Experimentally, unstrained SrCoO3 (Pm-3m) has a volume of 11.23 Å³/atom (diffraction). cubic SrCoO<sub>3</sub> (biaxially strained by -1% in the (001) plane) was studied in rSCAN, where its average volume per atom equals 10.9 Å^3/atom.

SrPbTi<sub>2</sub>O<sub>6</sub> (space group I-42m, no. 121) was studied in SevenNet-l3i5 (machine-learned potential), where its average volume per atom equals 12.4 Å^3/atom.

MoFeGa (space group I4mm, no. 107) was studied in PET-OMat-S (machine-learned potential), where its average volume per atom equals 13.4 Å^3/atom.

Within MACE-MPA-0 (machine-learned potential), InGaAlN<sub>3</sub> (space group Imm2, no. 44) is found to have an average volume per atom of 10.5 Å^3/atom.

Within PBE, GeSiN2O (space group P21) (-0.75% biaxial strain in the (100) plane) is found to have an average volume per atom of 13.0 Å^3/atom.

Hg<sub>2</sub>Zn<sub>3</sub>SeTe<sub>4</sub> (space group Imm2, no. 44) (biaxially strained by -3% in the (001) plane) was studied in LDA, where its average volume per atom equals 27.7 Å^3/atom.

Ba<sub>2</sub>AuSbS<sub>4</sub> (space group Pmmm, no. 47) was studied in PBE (remark: doubtful: it relaxed to a cell whose proportions differ from the given one's by over 8%), where its average volume per atom equals 28.7 Å^3/atom.

Within PBE, LaCuTa2O7 (space group I-4m2) is found to have an average volume per atom of 13.6 Å^3/atom.

In experiments on Sc (P63/mmc), the volume is 24.97 Å³/atom (diffraction). Within MACE-MPA-0 (machine-learned potential), alpha-Sc is found to have an average volume per atom of 24.3 Å^3/atom.

Within PET-OMAD-S (machine-learned potential), Ge<sub>3</sub>Si<sub>3</sub>N<sub>8</sub> (space group Imm2, no. 44) (biaxially strained by -2% in the (001) plane) is found to have an average volume per atom of 8.9 Å^3/atom.

When Sb (Pm-3m) at ambient pressure is measured, the volume is 31.55 Å³/atom (diffraction). Within MACE-MPA-0 (machine-learned potential), Sb (space group Pm-3m) (at 0.5 GPa) is found to have an average volume per atom of 29.6 Å^3/atom.

Within PBEsol, Mg<sub>2</sub>TiSnO<sub>6</sub> (space group R3, no. 146) (biaxially strained by -3.6% in the (10-10) plane) is found to have an average volume per atom of 10.3 Å^3/atom.